First-principles data

Crystal; Space group; Case; Functional; Result; experimental value
BaSiN2(0 1 0) surface; Cmce, orthorhombic; -; G0W0@r²SCAN, with the vacuum from r²SCAN; "electron affinity from one-shot GW -1.99 eV; IP (G0W0, most stable surface) 2.62 eV"; -
Ba5In2O2(0 1 0) surface; C2/m, monoclinic; -; r2SCAN; molecular N2 adsorption energy (DFT, r2SCAN) -0.67 eV; -
V7W; R-3m; -; r2SCAN; atomic volume 13.7 Å³ per atom; -
layered perovskite BaLa2In2O7; -; -; r2SCAN; "E_b (hydrogenic donor) 16.4 meV; a_B* of a hydrogen-like donor 19.4 Å; static permittivity ε_s in the screened Coulomb potential of a point charge 22.3"; -
Ga2TeSe2; Cc; -; r²SCAN+rVV10; atomic volume 26.5 Å³ per atom; Ga2TeSe2 (I41md): volume 28.26 Å³/atom (diffraction)
gahnite (ZnAl2O4); -; (1 0 0) surface; the study of adsorption in HSE06+D4 (starting from r²SCAN's structures); energy change on hydrogen adsorption using the HSE06 hybrid functional with Grimme's D4 dispersion -0.45 eV; -
ZrMnFe; Amm2; -; r2SCAN; "specific surface energy of the easiest face in its most favourable termination 1.63 J/m²; work function ϕ of the energetically favoured termination of the easiest-to-form crystal face 3.96 eV"; -
Er2FeGa8; P4/mmm; -; r2SCAN; atomic volume 17.6 Å³ per atom; -
Ti2WO6(1 1 0) surface; P4_2/mnm, tetragonal; slab: large; r2SCAN; ΔE_ads(NH3) at the r²SCAN level -1.17 eV; -
NaV3O7; Pmmn; (001) surface; r2SCAN; surface energy 0.23 J/m²; -
Ba3Sc2F12; P4/mbm, tetragonal; -; r²SCAN+rVV10; "crystal elongation from the Wulff construction 1; equilibrium crystal shape (ECS) flatness 1.1; surface area fraction of the dominant form on the equilibrium crystal shape 74 %; mean specific surface energy of the Wulff polyhedron 0.62 J/m²; formation energy at a particle size of 5 nm -4.254 eV/atom; equilibrium morphology sphericity 0.89"; -
Cd11In(CN2)12(1 0 1) surface; C2/m, monoclinic; -; r2SCAN; valence band maximum below the vacuum level 5.07 eV; -
baddeleyite (ZrO2); -; -; r²SCAN+U; bulk modulus 189 GPa; bulk modulus 210 GPa (ZrO2 type, 7-coordinated)
ordered Sc1.5Ga0.5N(10-10) surface; P6_3/mmc, hexagonal; -; r2SCAN; molecular H2 adsorption energy (DFT, r2SCAN) -0.17 eV; -
TiWP2(0 0 1) surface; Imm2, orthorhombic; -; the study of adsorption in HSE06 (starting from r²SCAN's structures); E_ad of H using HSE06 -1.21 eV; -
cubic perovskite BaTiO3; -; -; r2SCAN; "crystal density 6.08 g/cm^3; cohesive energy 6.45 eV/atom"; density 6.017 g/cm³ (cubic, above 393 K)